First-principles data

DFT (PBEsol) predicts that RuRh4Al5 (space group P4/m) has a volume of 13.1 A^3/atom.

DFT-LDA gives Cd3SeTe2 (space group P3m1, trigonal) (-3.6% uniaxial strain along [0001]) (remark: without LO-TO splitting) a top zone-centre optical mode of 192 cm⁻¹.

PBE+D3(BJ) gives CdGa2PbO6 (space group P-3m1, trigonal) a volume of 12.7 A^3/atom.

DFT-LDA gives RuCu3Al8 (space group C222, orthorhombic) a volume of 14.4 A^3/atom.

DFT (PBEsol) gives Cu2SiO4 (space group I-42m, tetragonal) (remark: not the ground state; doubtful) a volume of 11.2 A^3/atom.

DFT (PBE) predicts that MnNi2Zn (space group Pmmm) has a formation energy of -0.15 eV/atom.

MACE-MPA-0 (machine-learned potential) gives AgNbO3 (space group Pm-3m, cubic) an energy difference ΔE with respect to the Cmcm phase of 20.87 meV per atom.

PET-OMat-S (machine-learned potential) predicts that LiRuIn2 (space group Fm-3m, cubic) has a bulk modulus B0 of 90 GPa.

DFT-LDA predicts that TaNBr (space group P-3m1, trigonal) has an average DOS within approximately ±0.4 eV of the Fermi level of 0.515 states/eV per atom.

DFT (PBEsol) predicts that Ru2CoNiAl4 (space group Cmmm, orthorhombic) (-3% biaxial strain in the (001) plane, other dimensions held) has an average DOS within approximately ±0.2 eV of the Fermi level of 0.465 states/eV per atom, a strain energy per atom of 35.42 meV per atom and an average in-plane stress (tensile positive) of -16.10 GPa.

DFT (PBE) predicts that beta-FeB (space group Pnma) (-2% biaxial strain in the (001) plane) has a volume of 7.8 A^3/atom. Experiment gives unstrained FeB (Pnma) a volume of 8.23 Å³/atom (300 K, diffraction).

DFT (PBE) gives MgZn2O3 (space group Cm, monoclinic) (Cm order with 39% unlike pairs) a unit cell dimension a of 10.85 Å, a b of 3.276 Å, a cell parameter along the c axis of 9.195 Å, a ρ of 4.563 g cm⁻³, an average distance from each atom to its closest neighbor of 1.993 Å and a conventional unit cell angle β of 115.2 degrees.

DFT (PBE) gives ScInGa2O6 (space group R3, rhombohedral) (+2.4% biaxial strain in the (0001) plane, other dimensions held) (remark: without LO-TO splitting) a top zone-centre optical mode of 573 cm⁻¹.

DFT (PBE) gives GaAlNAs (space group Pmm2) an average DOS within approximately ±0.4 eV of the Fermi level of 0.142 states/eV per atom.

MACE-MPA-0 (machine-learned potential) predicts that Fe2Pt3Ni3 (space group P4mm) (-0.75% biaxial strain in the (001) plane) has a volume of 13.1 A^3/atom.

DFT (PBE) predicts that B2NP (space group P-4m2) (Pm order with 67% unlike pairs) has a volume of 8.8 A^3/atom.

SevenNet-l3i5 (machine-learned potential) predicts that CoGa3 (space group P42/mnm, tetragonal) (-2% uniaxial strain along [100]) has a volume of 15.9 A^3/atom. In experiments on unstrained CoGa3 (P42/mnm), the volume is 15.64 Å³/atom (diffraction).

DFT (PBEsol) predicts that ordered Si0.5Ge0.5 (space group P3m1, trigonal) (+3.6% biaxial strain in the (0001) plane) has a strain component in the direction normal to (0001) of -1.473 %.

DFT (PBE) gives HfNi2Si2 (space group I4/mmm) a formation energy of -0.76 eV/atom.

MACE-MPA-0 (machine-learned potential) predicts that SrZnO2 (space group Pnma, orthorhombic) has a volume of 14.3 A^3/atom. Experimentally, SrZnO2 (Pnma) has a volume of 13.90 Å³/atom (diffraction).

r2SCAN+D3(BJ)-ATM predicts that Ga2NAs (space group R3m, rhombohedral) (+0.75% shear strain between [11-20] and [0001]) has an average DOS within approximately ±0.2 eV of the Fermi level of 0.123 states/eV per atom.

r2SCAN meta-GGA predicts that Ba2Si (space group Fm-3m) has a formation energy of -0.40 eV/atom. When Ba2Si (Pnma) is measured, the formation enthalpy is -107 kJ/mol (powder, Knudsen effusion vapour pressures).

RPBE+D3 gives ordered AlP0.75As0.25 (space group Cm, monoclinic) (remark: doubtful) an electron band mass of 0.33 m₀.

CHGNet 0.3.0 (machine-learned potential) gives HFeS2 (space group Cmcm) (at 3 GPa) a volume of 13.4 A^3/atom.

DFT (PBEsol) gives RuPdNi2Ge4 (space group Pm, monoclinic) a minimum distance from Ni to its nearest neighbors of 2.397 Å and a maximum distance from Ni to its first-shell neighbors of 2.592 Å.

DFT-LDA predicts that ordered Mg0.5Zn0.5S (space group R3m, rhombohedral) has a formation energy of -1.19 eV/atom.

PW91 predicts that ordered Ta0.5Nb0.5O2 (space group Cmmm, orthorhombic) has an average DOS within approximately ±0.2 eV of the Fermi level of 0.489 states/eV per atom.

DFT (PBEsol) gives MoPt2Si3 (space group Pmc21, orthorhombic) (+1% biaxial strain in the (001) plane) a unit cell dimension a of 3.523 Å, a b of 9.236 Å, a cell parameter along the c axis of 5.432 Å, a ρ of 10.72 g cm⁻³, an average distance from each atom to its closest neighbor of 2.441 Å and a minimum distance from Mo to its nearest neighbors of 2.535 Å. As measured, MoPt2Si3 (Pmc21) has a = 3.484, b = 9.151, c = 5.482 Å (293 K, diffraction, on the paper's own axes).

PBE+D3(BJ) predicts that In4TeSeS2 (space group P3m1) has a stiffness matrix element C33 of 39.88 GPa and a stiffness matrix element C44 of 10.63 GPa.

WC gives Mg4HfSiO8 (space group F-43m, cubic) a calculated energy gap of 4.32 eV.

r2SCAN meta-GGA gives LaHgAl3 (space group I4mm, tetragonal) (remark: without LO-TO splitting) a top zone-centre optical mode of 343 cm⁻¹.

PBE+D3(BJ) gives HfTiSe4 (space group C2/m) (-2.25% biaxial strain in the (001) plane, other dimensions held) an average distance from each atom to its closest neighbor of 2.569 Å, a minimum distance from Hf to its nearest neighbors of 2.625 Å and a maximum distance from Hf to its first-shell neighbors of 2.632 Å.